Calculated properties

Within DFT (r2SCAN), triclinic PbCd3Se2S2 in P1, No. 1 (P1 chemical order, 68% hetero-pairs) is found to have a me* of 0.49 m_0.

Co3Ir2Si5 in C2/m (-0.8% uniaxial strain along [100]) was studied in PBEsol+DMFT, where its largest screened d-shell local moment in the paramagnetic phase equals 0.218 μ_B, its maximum instantaneous local moment of a d shell equals 1.361 μ_B and its quasiparticle mass renormalisation equals 1.225.

Within DFT-LDA, NpNi2Si2 in I4/mmm is found to have a mean atomic volume of 14 Å³ per atom.

triclinic C4H6O2Se2 in P-1, No. 2 (using the C4H6O2S2 cell parameters) was studied in HSE06+D3 (remark: doubtful), where its me* equals 3.28 m_0.

orthorhombic ZnNi5 in Cmmm, No. 65 was studied in SevenNet-0 (machine-learned potential), where its mean atomic volume equals 11 Å³ per atom.

Within M08-HX, Ca2BiInS5 in Cmc21 is found to have a calculated smallest direct gap of 5.195 eV.

monoclinic ZrMo2Se4Te2 in Cm, No. 8 ((010) biaxial strain, ε∥ = +3%, ε⊥ = 0) was studied in r²SCAN+rVV10, where its mean distance to the closest neighbouring atom equals 2.616 angstrom, its shortest Se nearest-neighbour distance equals 2.535 angstrom and its longest center-to-vertex distance in the Se coordination polyhedron equals 2.739 angstrom.

orthorhombic Ba2HgS3 in Pnma, No. 62 was studied in evGW0@r²SCAN, where its calculated smallest direct gap equals 2.624 eV.

Within GLLB-SC, monoclinic Cd6S2Se3Te in Pm, No. 6 (+1.6% [001] uniaxial strain, lateral dimensions fixed) is found to have a calculated smallest direct gap of 0.999 eV.

InS in Pnnm (+0.5% uniaxial strain along [001]) was studied in GLLB-SC, where its me* equals 0.52 m_0. Experimentally, unstrained InS (orthorhombic, Pnnm) has an electron mass of 0.4 m_e.

Within DFT (PBEsol), monoclinic Y8Te3 in C2/m, No. 12 is found to have a mean atomic volume of 29 Å³ per atom.

Within optB88-vdW, trigonal Cu2GaAlO4 in P-3m1, No. 164 (biaxially strained by -0.8% in the (0001) plane) is found to have a me* of 0.53 m_0.

Within DFT-LDA, γ-MoC in P-6m2, No. 187 is found to have an average DOS within approximately ±0.2 eV of the Fermi level of 0.208 states/eV per atom and a Fermi velocity averaged over the Fermi surface of 5.802 10⁵ m/s.

Fe4CoNi15 in P4/mmm was studied in hybrid DFT (HSE06), where its magnetization M equals 1.4 μB per atom.

Within r²SCAN+D3(BJ)-ATM, tetragonal S in I4/mmm, No. 139 is found to have an average DOS within approximately ±0.2 eV of the Fermi level of 0.316 states/eV per atom and a Fermi velocity averaged over the Fermi surface of 9.128 10⁵ m/s.

Within hybrid DFT (HSE06), FeRh2Ga3 in P4/mmm is found to have a single-crystal elastic constant C33 of 359.9 GPa, a single-crystal elastic constant C44 of 104.1 GPa, a Poisson's ratio (Hill) of 0.285, a polycrystalline longitudinal sound velocity of 5.897 km s⁻¹, a vt (polycrystal) of 3.232 km s⁻¹ and a θD from elastic constants of 458.3 K.

Within hybrid DFT (HSE06), monoclinic Sr2IrInO6 in C2/m, No. 12 is found to have a maximum atom-resolved spin moment of 1.275 μ_B.

Within v2-sregTM, trigonal HgGeS in P3m1, No. 156 is found to have a median optical transition energy of 2.905 eV.

Within DFT (PBEsol), MgLaNi4 in F-43m (-1.5% biaxial strain in the (001) plane) is found to have an average DOS within approximately ±0.2 eV of the Fermi level of 0.968 states/eV per atom, a total energy per atom referenced to zero strain of 3.463 meV/atom and an average in-plane stress (tensile positive) of -2.511 GPa.

Within DFT-LDA, tetragonal ordered FeS0.25Te0.75 in P4mm, No. 99 is found to have a magnetization M of 0.6 μB per atom.

trigonal FeCoAl in P3m1, No. 156 was studied in DFT (r2SCAN) (remark: doubtful: it includes the strain energy of another functional's geometry), where its enthalpy of formation equals -0.3 eV atom⁻¹.

Within PET-OMAD-S (machine-learned potential), orthorhombic CdAg3 in Cmcm, No. 63 is found to have an enthalpy of formation of 0.0 eV atom⁻¹.

Within DFT (r2SCAN), Nb7Si in I4/mmm (on the lattice of V7Si) is found to have a calculated electronic band gap of 0.0 eV.

tetragonal Rb2AuBr7 in I4/mmm, No. 139 was studied in DFT (r2SCAN) (remark: doubtful), where its hole effective mass (harmonic mean over directions) equals 0.603 m_0.

Within MACE-MPA-0 (machine-learned potential), wurtz-kesterite Ag2ZnSiS4 (+1% uniaxial deformation along [001]) is found to have a total energy per atom referenced to zero strain of 0.313 meV/atom and an applied uniaxial stress (σ > 0 for tension) of 0.475 GPa.

Within hybrid DFT (HSE06), tetragonal Al3PtAu2 in P4/mmm, No. 123 is found to have an enthalpy of formation of -0.5 eV atom⁻¹.

NaCl-type ZnPo was studied in DFT (r2SCAN), where its calculated electronic band gap equals 0.0 eV.

Within EAM (force field), rhombohedral Ni2Cu4Al in R3m, No. 160 is found to have a G_VRH of 38.70 GPa, an isotropic Young's modulus in the Voigt–Reuss–Hill (VRH) scheme of 102.6 GPa, a single-crystal elastic constant C11 of 170.8 GPa, a single-crystal elastic constant C12 of 71.89 GPa, a single-crystal elastic constant C13 of 51.62 GPa and a single-crystal elastic constant C33 of 191.0 GPa.

Within MS-PBEl, Sn3Zn2Te5 in R-3m is found to have an average DOS within approximately ±0.2 eV of the Fermi level of 0.178 states/eV per atom.

Within rVV10, triclinic C4H24Cl2N8NiO8Se4 in P-1, No. 2 is found to have a magnetization M of 0.0 μB per atom.

Within PBEsol+DMFT, trigonal Nb2Re2S5Te3 in P3m1, No. 156 (biaxially strained by -2% in the (0001) plane) is found to have a largest screened d-shell local moment in the paramagnetic phase of 0.210 μ_B, a maximum instantaneous local moment of a d shell of 1.692 μ_B and a quasiparticle mass renormalisation of 1.065.

Within HSEsol, cubic WRh3 in Pm-3m, No. 221 is found to have a mean atomic volume of 14 Å³ per atom. In experiments on WRh3 (P63/mmc), the volume is 14.00 Å³/atom (diffraction).